crystal & symmetry & case & theory & remark & computed VBM–CBM gap [eV] & experiment \\
\hline
LiCd$_{2}$GaS$_{4}$ & I$\bar{4}$2m & -3% (001) biaxial strain & HSE03 & - & 2.8 & - \\
Cs$_{2}$KBr$_{3}$ & P$\bar{3}$m1 & - & HSE03 & - & 5.2 & - \\
Ba$_{2}$WO$_{5}$ & Pnma & - & DSH & - & 5.5 & band gap 3.9 eV (powder, UV-vis diffuse reflectance) \\
RuCu$_{7}$ & Fm$\bar{3}$m & - & PBEsol & - & 0.0 & - \\
RuPt & P4/mmm & on the lattice of FePt & r2SCAN-L & - & 0.0 & - \\
Zn$_{2}$PdNi & P4/mmm & - & HISS & - & 0.0 & - \\
Hg$_{4}$STe$_{3}$ & C2/m & - & r²SCAN & - & 0.0 & - \\
Nd$_{3}$SnN & Pm$\bar{3}$m & - & HSE06 & - & 0.0 & - \\
GeBi$_{2}$Te$_{4}$ & R$\bar{3}$m & at 1.5 gigapascals & LDA (VWN) & - & 0.5 & GeBi2Te4 (R-3m) at ambient pressure: band gap 0.18 eV \\
Mg$_{3}$Cd$_{3}$Se$_{5}$Te & P3m1 & -1.6% strain applied along the [0001] axis & mBJ & - & 1.7 & - \\
HfMnFe$_{6}$Al$_{4}$ & C2/m & - & rVV10 & - & 0.0 & - \\
Cd2Hg3Te5 & R3m & - & HISS & - & 0.7 & - \\
SrGa2P2 & R-3m & - & HSE06 & - & 0.6 & - \\
BaCa3Te4 & Pm-3m & - & MS2 & - & 1.9 & - \\
Si$_{7}$C & Pmm2 & +2.4% strain applied along the [010] axis & PBEsol & - & 0.0 & - \\
Ga$_{2}$AlP$_{2}$Sb & P3m1 & - & HSEsol & - & 0.5 & - \\
NiSn$_{4}$ & I4/mmm & +1.2% (001) biaxial strain & optB88-vdW & - & 0.0 & - \\
Li2TlNO4 & I-42m & - & LDA & - & 3.0 & - \\
CuCd$_{2}$Zn$_{3}$O$_{6}$ & R3 & - & PBEsol & - & 0.0 & - \\
1T-TiS$_{2}$ & - & +2% strain applied along the [11$\bar{2}$0] axis & r2SCAN+D3(BJ) & doubtful: the gap is so narrow that the bands may be crossed or inverted & 0.1 & unstrained TiS2 (C6 (CdI2 type), P-3m1): optical gap 0.7 eV (298 K, near-stoichiometric, slightly Ti-rich) \\
TaAu$_{2}$ & I4/mmm & - & r²SCAN & - & 0.0 & - \\
BeAl2Te3Se & P1 & +3% uniaxial strain along [100], other dimensions held & HSE06 & - & 2.4 & - \\
ZrPt2S2Te4 & P3m1 & at 0.5 GPa & r2SCAN+rVV10 & - & 0.0 & - \\
Ti3Cu4 & I4/mmm & +1% uniaxial strain along [001] & HISS & - & 0.0 & - \\